Calculated properties

compound  space group  case  functional  remark  volume [Å³/atom]  observed
PuSb  Pm-3m  -  DFT (r2SCAN)  -  27.3  PuSb (Fm-3m): volume 30.15 Å³/atom (diffraction)
La2MnPt3As4 (lanthanum manganese platinum arsenide)  P-4m2  spins antiparallel between neighbouring (100) planes  DFT (r2SCAN)  -  19.9  -
HgAg4As2 (mercury silver arsenide)  R-3m  -  DFT (PBEsol)  -  18.2  -
C10H2I2O2S2  P21/c  1.5 GPa  r2SCAN+D3(BJ)  -  14.7  C10H2I2O2S2 (P21/c) at ambient pressure: volume 16.37 Å³/atom (93 K, diffraction)
BeAs2 (beryllium arsenide)  C2/c  16 GPa  TM  -  16.0  -
In2AlN2Sb  P3m1  -  PET-OMAD-S (machine-learned potential)  -  18.4  -
NbSe4Te2V2  P-6m2  -  r2SCAN+rVV10  doubtful  23.5  -
intermetallic CsNaHgBi  R3m  -  r2SCAN+D4  -  40.5  -
Cu4SSe3Te4Y4  Pm  -  hybrid DFT (HSE06)  -  27.3  -
As  P42/mnm  -  PBEsol+D3  -  19.6  As (R-3m): volume 21.30 Å³/atom (4 K, diffraction)
PbS (lead sulfide)  Pm-3m  -  DFT (r2SCAN)  -  24.0  PbS (Fm-3m): volume 25.91 Å³/atom (150 K, diffraction)
rock salt NpS  -  -  DFT (r2SCAN)  -  22.0  -
B3CsS5  P1  -  DFT (PBEsol)  -  23.0  -
intermetallic IrCo3Ni  Imm2  biaxially strained by -1% in the (010) plane  DFT (PBEsol)  -  11.1  -
FLaS  P63/mmc  -  MS1  -  19.7  FLaS (P4/nmm): volume 19.09 Å³/atom (diffraction)
Ba5Sb2OSe  P4/mmm  -  PBEsol+D3(BJ)  -  34.7  -
Ag3NbSeTe3  Ima2  Cm-ordered, unlike-pair fraction 42%  DFT (PBEsol)  -  30.3  -
intermetallic NbIrCuAl  F-43m  -  PET-OMAD-S (machine-learned potential)  -  14.5  -
Ru7Al3  C2/m  -  DFT (PBEsol)  -  13.5  -
intermetallic Pt4Ni5  I4/mmm  -  SevenNet-l3i5 (machine-learned potential)  -  13.1  -
intermetallic Zr2TaMn3  P4/mmm  -  SevenNet-l3i5 (machine-learned potential)  -  16.1  -
TiVN2  R-3m  +1.2% uniaxial strain along [11-20]  DFT (r2SCAN)  -  9.1  -
K5AgO2Te  P4/mmm  -  PET-MAD-S 1.6 (machine-learned potential)  -  29.6  -
C10H4Sb2S2  P21/c  -  rVV10  -  15.1  -